First-principles data

Within HSE06, Hg3TeS2 (C2) is found to have a volume of 31 Å³/atom.

Within LAK, BaPdO3 (Pm-3m) is found to have a volume of 14 Å³/atom.

Within r²SCAN, SrPbSb2O4Cl2 (Amm2) is found to have a volume of 19 Å³/atom.

Within TPSS, La3AlC (Pm-3m) is found to have a volume of 28 Å³/atom.

Within r²SCAN, Hf2MoC3 (P-3m1) is found to have a volume of 12 Å³/atom.

Within Stillinger-Weber (force field), ordered Cd0.75Zn0.25Se0.25Te0.75 (R3m) is found to have a volume of 31 Å³/atom.

Within MACE-MPA-0 (machine-learned potential), Ag4Au4Ge (I4/mmm) is found to have a volume of 18 Å³/atom.

Sc6Co4NiPd (I4/mmm) was studied in r²SCAN, where its volume equals 16 Å³/atom.

Rh2MnAl (P4/mmm) was studied in PBEsol, where its volume equals 13 Å³/atom.

GaAl3AsSb3 (Amm2) (at 1 GPa) was studied in rev-vdW-DF2, where its volume equals 28 Å³/atom.

Cs2CaCl2I2 (I4/mmm) was studied in PET-OMat-S (machine-learned potential), where its volume equals 43 Å³/atom.

AcLaTl2S4 (P2/m) was studied in PBEsol, where its volume equals 29 Å³/atom.

Au3Cu (I4/mmm) (-1.2% isotropic strain within the (100) plane) was studied in r²SCAN, where its volume equals 16 Å³/atom. When unstrained Au3Cu (Pm-3m) is measured, the volume is 17.07 Å³/atom (diffraction).

Within vdW-DF2, Al3NPAs (P3m1) (+1% strain applied along the [1-100] axis) is found to have a volume of 19 Å³/atom.

CaRu2Ga3 (P6/mmm) was studied in r²SCAN, where its volume equals 17 Å³/atom.

Within WC, Rb4TlF5 (I4) is found to have a volume of 22 Å³/atom.